Computed values

At the r²SCAN level, wurtzite cadmium telluride (P6$_3$mc) (remark: without LO-TO splitting) shows a highest optical phonon frequency at Γ of 143 cm^-1. Experiment gives CdTe (F-43m) a highest zone-centre phonon of 141 cm⁻¹ (Raman scattering).
According to PBEsol, Be3CdZn3S7 (R3m) has a conduction-band effective mass of 0.31 mₑ.
According to LDA, VPd (P4/mmm) has a lowest ω$_{opt}$(Γ) (< 0 if imaginary) of 172.3 cm^-1.
At the SCAN+rVV10 level, BaAl$_2$O$_4$ (barium aluminate) (C2) (-3.6% strain along [001], no Poisson relaxation) shows a calculated E$_g$ of 4.87 eV. As measured, unstrained BaAl2O4 (P63) has a band gap of 5.8 eV (approximate).
At the TM level, alpha-tin (Fd$\bar{3}$m) ((001) in-plane biaxial strain of -1.2%) shows a D(E) averaged from about 0.2 eV below to about 0.2 eV above E$_F$ of 0.036 states/eV per atom, a strain energy of 2.758 meV atom⁻¹ and a mean in-plane normal stress in the tension-positive convention of -0.904 GPa.
At the r²SCAN level, Hf$_4$SnC$_2$Se (P$\bar{6}$m2) shows a D(E) averaged from about 0.2 eV below to about 0.2 eV above E$_F$ of 0.300 states/eV per atom.
At the HSE06 level, trirutile zinc tantalate (-3% strain applied along the [001] axis) shows a calculated E$_g$ of 4.51 eV. Experimentally, unstrained ZnTa2O6 (Pbcn) has a band gap of 4.36 eV.
According to optB88-vdW, Sc$_6$Bi$_2$SbS$_3$ (C2/m) (+1.6% strain applied along the [010] axis) has a D(E) averaged from about 0.4 eV below to about 0.4 eV above E$_F$ of 0.524 states/eV per atom.